[r2SCAN+SOC] cubic chromium monocarbide (CrC) in Fm-3m, no. 225: electronic density of states near the Fermi level (within about 0.2 eV) = 0.473 states/eV per atom, largest local spin magnetic moment μ_spin = 2.180 μB, largest single-atom μ_orb (magnitude) = 0.022 μB
[B1WC] trigonal CsTiO6Cl in P312, no. 149: computed direct band gap = 2.945 eV
[GGA-PBEsol] cubic Co2LiSn in Fm-3m, no. 225, in the unit cell of Co2FeSn: lowest zone-centre optic mode frequency (negative when imaginary) = 189.3 cm^-1
[GGA-PBEsol] monoclinic MgCd2Zn3S6 in Cm, no. 8: hole effective mass (harmonic mean over directions) = 0.430 m₀, modulus of rigidity (Hill average) = 23.89 GPa, Young's modulus (Voigt–Reuss–Hill average) = 64.08 GPa, Hill-averaged Poisson ratio = 0.341, longitudinal wave speed cL in a polycrystal = 4.912 km s⁻¹
[r²SCAN] tetragonal Zn2GeTe4 in I-4, no. 82: hole effective mass (harmonic mean over directions) = 0.219 m₀
[r²SCAN] tetragonal Pd8TeS in P-4, no. 81, biaxially strained by -1.6% in the (001) plane (remark: without LO-TO splitting): maximum zone-center phonon frequency (no LO-TO splitting) = 271 cm^-1
[optB86b-vdW] CdZn3O4 in P-4m2, +1% uniaxial strain along [001], other dimensions held: computed electronic band gap = 0.24 eV; vs lab value: CdZn3O4 (alloy, P63mc): band gap = 2.46 eV (film, near-band-edge luminescence)
[r2SCAN+rVV10] cubic Ag4Cu4Bi3Sb in P-43m, no. 215 (remark: doubtful: it includes the strain energy of another functional's geometry): formation energy per atom = 0.13 eV per atom
[HSE] Hf2SnPbO8 in C2: computed electronic band gap = 3.51 eV
[GGA-PBEsol] zircon-type hafnium silicate, at a pressure of 20 GPa (remark: without LO-TO splitting): maximum zone-center phonon frequency (no LO-TO splitting) = 1123 cm^-1; vs lab value: HfSiO4 (I41/amd) at ambient pressure: highest zone-centre phonon = 1018 cm⁻¹ (Raman spectroscopy)
[HSE06+D3(BJ)] trigonal TaPt2SSe5 in P3m1, no. 156: electronic density of states near the Fermi level (within about 0.2 eV) = 0.221 states/eV per atom, modulus of rigidity (Hill average) = 39.56 GPa, Young's modulus (Voigt–Reuss–Hill average) = 97.13 GPa, elastic stiffness coefficient c11 = 182.3 GPa, elastic stiffness coefficient c12 = 56.60 GPa, elastic stiffness coefficient c13 = 33.20 GPa
[optB88-vdW] 2H-tungsten disulfide, uniaxial [11-20] strain of +1%: computed electronic band gap = 0.98 eV; vs lab value: unstrained WS2 (P63/mmc): band gap = 1.4 eV (bulk, indirect)
[rev-vdW-DF2] rhombohedral Ni2Ru3 in R-3m, no. 166 (remark: doubtful: it includes the strain energy of another functional's geometry): formation energy per atom = 0.16 eV per atom
[r²SCAN] orthorhombic Ag2CdSiS4 in Pmn21, no. 31, biaxially strained by +1.2% in the (010) plane: average volume per atom = 22.5 Å³/atom
[HSE] L1₂-ordered Pt3Ag, uniaxial [001] strain of +1.6%: average volume per atom = 15.6 Å³/atom; vs lab value: unstrained Pt3Ag (Pm-3m): volume = 14.83 Å³/atom (diffraction)
[r²SCAN] A15 trivanadium silicide, [111] axis strained by +1.6%, remaining dimensions unchanged: electronic density of states near the Fermi level (within about 0.2 eV) = 1.434 states/eV per atom, E_strain = 2.739 meV per atom, uniaxial stress (+ tensile, − compressive) = 4.425 GPa
[HISS] MgIn2Se4 in I-42m, +1.6% biaxial strain in the (110) plane, other dimensions held: computed direct band gap = 2.347 eV, E_strain = 3.436 meV per atom, average in-plane stress (σxx + σyy)/2 (tensile > 0) = 1.173 GPa
[TPSSh] hexagonal CaInAsO in P63mc, no. 186: computed electronic band gap = 1.42 eV
[GGA-PBEsol] monoclinic AlCo3Pt2 in P2/m, no. 10, in the unit cell of FeCo3Pt2 (remark: without LO-TO splitting): maximum zone-center phonon frequency (no LO-TO splitting) = 356 cm^-1
[PBEsol+U] NbVIr2O8 in Immm: magnetic moment per atom = 0.08 μB per atom
[DFT-LDA] rhombohedral In4NP2As in R3m, no. 160, at a pressure of 2 GPa: electronic density of states near the Fermi level (within about 0.2 eV) = 0.083 states/eV per atom
[GGA-PBEsol] β1-Cu3Al in Fm-3m, no. 225: average volume per atom = 12.0 Å³/atom
[rev-vdW-DF2] WIr3 in Pm-3m: electronic density of states near the Fermi level (within about 0.2 eV) = 0.725 states/eV per atom, mean magnitude of the group velocity on the Fermi surface = 4.522 10⁵ m/s
[GGA-PBEsol] tetragonal MgNb2Ni3 in P4/mmm, no. 123, biaxially strained by -0.8% in the (001) plane: average volume per atom = 13.6 Å³/atom